First-principles data

BN in P-6m2, 2D sheet, 3L by SCAN => IP 6.0 eV
4H-SnS2 in P63mc, sheet, 2 layers by PBE+D3(BJ) => IP 6.7 eV [experiment: SnS2 (P-3m1): ionisation energy 6.54 eV]
ordered LiZnSb$_{0.75}$P$_{0.25}$ in P-43m by DFT (PBEsol) (remark: doubtful) => electron band mass 0.07 mₑ
roquesite (InCuS$_{2}$), (110) facet, 3.9 Å thick film by DFT (PBEsol) => IP 5.5 eV [experiment: InCuS2 (I-42d): ionisation energy 5.05 eV]
IrRu in R-3m, (11-20) facet, 4.1 Å thick film by revPBE => density of states within about 0.2 eV of the Fermi energy 1.195 states/eV per atom
SnPbGe2 in R3m, (11-20) surface, 8.9 Å film by PET-OMAD-S (machine-learned potential) => E$_{surf}$ 0.7 J/m²
ordered Hf$_{0.5}$Zr$_{0.375}$Ti$_{0.125}$S$_{2}$ in P-3m1 by PBE+D3(BJ) => ρ 5.026 g/cc, average nearest-neighbor distance ⟨d$_{NN}$⟩ 2.514 Å, cell parameter a 7.190 Å, unit cell dimension c 11.43 Å, mean separation ⟨d⟩ between zirconium and its 6 closest neighbors 2.551 Å, mean separation ⟨d⟩ between titanium and its 6 closest neighbors 2.453 Å
Ti, (10-10)-cut slab, t ≈ 14 Å, outermost Ti atoms replaced with Ta by DFT (PBE) => density of states within about 0.2 eV of the Fermi energy 1.202 states/eV per atom, spin polarization near E$_{F}$ 7.86 %, maximum spin magnetic moment on a single atom 0.123 μ_B
As$_{2}$Se$_{3}$ in R-3m, 2D sheet, 3L by DFT-LDA => IP 5.4 eV
Hg$_{2}$MgSTe$_{2}$ in P3m1, (11-20) facet, 6.7 Å thick film by r2SCAN meta-GGA => E$_{surf}$ 0.2 J/m²
antifluorite PbMg$_{2}$, point defect Cu$_{Mg}$, site fraction 1/16 by PET-MAD-S 1.6 (machine-learned potential) => substitution energy E$_{sub}$ 1.1 eV
AlIn$_{2}$As$_{3}$ in I-4m2, neutral point defect As$_{Al}$, 30 atoms per supercell, pure elements as reference by WC (remark: doubtful: it includes the strain energy of another functional's geometry) => defect formation energy 2.1 eV
TaHf$_{2}$Se$_{6}$ in P-3m1, point defect Sb$_{Se}$ (site 2 of 3), site fraction 1/24 by rev-vdW-DF2 => cell parameter a 3.651 Å, unit cell dimension c 18.60 Å, ⟨d$_{NN}$⟩ (dopant site, 3-fold coordination) 2.835 Å, ΔV$_{atom}$/V$_{atom}$ 0.537 %
SnPtSSe3 in P3m1, neutral Pt-on-Se antisite (site 3 of 3), 24-atom cell by PBE+D3(BJ) => density of states within about 0.4 eV of the Fermi energy 0.167 states/eV per atom
In2PAs in I-42d, (110) surface, 8.4 Å film by DFT (PBE) => IP 5.0 eV
ordered Al$_{0.625}$In$_{0.375}$P$_{0.5}$As$_{0.25}$Sb$_{0.25}$ in Cm by DFT (PBE) (remark: doubtful: it includes the strain energy of another functional's geometry) => heat of formation -0.3 eV per atom
As$_{2}$S$_{3}$ in P2$_{1}$/c, 2D sheet, thickness 1 layer by PBE+D3(BJ) => average nearest-neighbor distance ⟨d$_{NN}$⟩ 2.283 Å, thickness excluding van der Waals radii 2.683 Å, cell parameter a 4.202 Å, length of lattice vector b 11.41 Å
diamond-cubic Ge by r2SCAN meta-GGA => mean atomic volume 23 Å³ per atom [experiment: volume 22.63 Å³/atom (298 K, diffraction)]
YGdSb$_{2}$ in R-3m, neutral point defect V$_{Y}$, 28 atoms per supercell, pure elements as reference by r2SCAN meta-GGA (remark: doubtful: it includes the strain energy of another functional's geometry) => defect formation energy 5.5 eV
Al$_{6}$CuAg in Pmmm, point defect Zn$_{Cu}$, site fraction 1/4 by DFT (PBE) (remark: doubtful) => density of states within about 0.4 eV of the Fermi energy 0.302 states/eV per atom
BaSrZrTiO6 in Pmmm by optB88-vdW (remark: doubtful: it includes the strain energy of another functional's geometry) => mixing enthalpy with respect to P4/mmm Ba$_{2}$ZrTiO$_{6}$ and P4/mmm Sr$_{2}$ZrTiO$_{6}$ 2.834 meV/atom
CuTi, (100)-cut slab, t ≈ 8 Å, outermost Cu atoms replaced with Al by DFT (PBE) => average nearest-neighbor distance ⟨d$_{NN}$⟩ 2.642 Å, thickness excluding van der Waals radii 6.589 Å, shortest interatomic distance between a substituted site and the remainder of the film 2.632 Å
Sb$_{2}$Se$_{3}$ in Pnma, 2D sheet, 2L by PBE+D3(BJ) => energy of cleavage 0.5 J/m²
TiNbO4 in Cmmm, (100) surface, 9.9 Å film by r2SCAN meta-GGA => vacuum work function 4.8 eV
WMoTe4 in P-6m2, Ta substituting for Mo, 1 in 4 by vdW-DF-C09 (remark: doubtful: it includes the strain energy of another functional's geometry) => substitution energy E$_{sub}$ -0.1 eV
Ti$_{2}$HfN$_{3}$ in I4/mmm, neutral point defect N$_{i}$, 30 atoms per supercell, pure elements as reference by r2SCAN meta-GGA (remark: doubtful: it includes the strain energy of another functional's geometry) => defect formation energy 3.2 eV
ordered Si$_{0.5}$Ge$_{1.5}$As$_{2}$O in P1 by DFT (PBEsol) => hole effective mass m$_{h}$* harmonically averaged over directions 0.430 mₑ, mixing enthalpy with respect to Cmc21 Si$_{2}$As$_{2}$O and Cmc21 Ge$_{2}$As$_{2}$O -2.876 meV/atom
TiHf$_{2}$C$_{3}$ in P2/m by DFT (PBE) => density of states within about 0.4 eV of the Fermi energy 0.152 states/eV per atom
NbC in F-43m, neutral H interstitial, 32-atom cell, C-rich by PET-OMat-S (machine-learned potential) => defect formation energy 0.1 eV
SnPbS$_{2}$ in P2$_{1}$/m, 2D sheet, thickness 1 layer by rev-vdW-DF2 (remark: doubtful) => electron band mass 1.20 mₑ
NiLa$_{2}$Si$_{3}$ in P-6m2, neutral point defect V$_{Ni}$, periodic cell with 24 atoms by DFT (PBE) => density of states within about 0.4 eV of the Fermi energy 0.569 states/eV per atom
β-GaAlO$_{3}$ by DFT (PBE) => minimum nearest-neighbour distance 1.813 Å